Computed values

Compound	Symmetry	System	Theory	Result	lab value
rock-salt ytterbium(II) telluride	-	-	BEEF-vdW	volume per atom 33.0 Å³/atom	volume = 32.25 Å³/atom (diffraction)
HfPtSn	F-43m	-	PBE	unit-cell parameter a 6.383 Å	a = 6.31 Å (diffraction)
beta′-Ni₂TiAl	-	-	revTPSS	spin magnetic moment of Ni 0.00 Bohr magnetons	-
NaAsSe2	Pbca	-	r2SCAN+rVV10	enthalpy of formation -0.64 eV per atom	-
burnt lime	-	at the r²SCAN equilibrium geometry	r2SCAN with independent particles and G0W0's gap, at long wavelengths	optical index n 1.76; double refraction 0.000	refractive index = 1.84 (NaCl type, average over various wavelengths)
Heusler Co₂MnSi	Fm-3m, no. 225	-	revPBE+D3	volume per atom 10.7 Å³/atom	volume = 11.09 Å³/atom (diffraction)
metallic silver	-	-	PBE	unit-cell parameter a 4.149 Å	a = 4.09 Å (fcc)
hexagonal magnesium diboride	-	-	PBE0	unit-cell parameter a 3.074 Å; c-axis lattice parameter 3.490 Å	a = 3.086, c = 3.524 Å (powder, 298 K, X-ray diffraction)